Calculated properties

| Compound | Space group | Case | Functional | Remark | Result | experiment |
|---|---|---|---|---|---|---|
| HfN | F-43m | +2.4% biaxial strain in the (001) plane, other dimensions held | GGA-PBEsol | - | mean distance to the nearest neighbour 2.141 Å; shortest distance from Hf to its first shell of neighbours 2.141 Å; longest distance from Hf to its first shell of neighbours 2.141 Å | - |
| SnSe | - | sheet, +3% biaxial strain in its plane | HSE | doubtful: the k-points may have missed a band edge, or a crossing of bands | calculated band gap 1.44 eV | - |
| t-ZrO2 | - | +2.4% biaxial strain in the (001) plane, other dimensions held | GGA-PBEsol | without LO-TO splitting | highest zone-center phonon 614 cm-1 | unstrained ZrO2 (tetragonal, P42/nmc): highest zone-centre phonon 648 cm⁻¹ (powder, Raman spectroscopy) |
| La4Mn3FeSi4 | Pmm2 | +1.5% biaxial strain in the (001) plane | GGA-PBEsol | - | lattice constant a 4.094 Å; lattice constant b 8.147 Å; lattice constant c 7.118 Å; density 6.215 g/cm³; mean distance to the nearest neighbour 2.572 Å; shortest distance from La to its first shell of neighbours 3.000 Å | - |
| ZrN | Fm-3m | on the lattice of TiN | GGA-PBE | without LO-TO splitting | highest zone-center phonon 714 cm-1 | - |
| Li4Sr | P6_3/mmc | +1.2% uniaxial strain along [0001] | PET-OMat-S (machine-learned potential) | - | volume 27.5 Å³/atom | - |
| Na3LiBr4 | P-43m | - | PBE0@PBE | - | calculated band gap 6.13 eV | - |
| Co2AlNi | Pmmm | - | GGA-PBEsol | - | magnetic moment 0.69 μB/atom | - |
| CoAl | P2_13 | +1.2% shear strain between [110] and [001] | EAM (force field) | - | energy relative to the unstrained cell 0.379 meV/atom; shear stress 0.925 GPa | - |
| PbPS3 | - | sheet | optB86b-vdW | - | electron affinity 4.20 eV | - |
| Nb4SiSe4 | - | sheet | AM05 | doubtful | work function 5.19 eV | - |
| YSc2AlN4 | P1 | P1 order with 50% unlike pairs | GGA-PBEsol | - | formation energy -1.69 eV/atom | - |
| La2YAl3O9 | Cmmm | +1.6% biaxial strain in the (001) plane | GGA-PBE | - | volume 11.1 Å³/atom | - |
| ZrNbW2N4 | Pmm2 | -1% biaxial strain in the (001) plane | r²SCAN | - | density of states within about 0.2 eV of the Fermi level 0.235 states/eV per atom; mean in-plane stress, positive in tension -6.922 GPa | - |
| In3GaSe4 | P3m1 | - | PBE+D3(BJ) | without LO-TO splitting | highest zone-center phonon 256 cm-1 | - |
| C11b NbSi2 | - | - | PET-MAD-S 1.6 (machine-learned potential) | - | volume 14.6 Å³/atom | NbSi2 (P6222): volume 14.60 Å³/atom (diffraction) |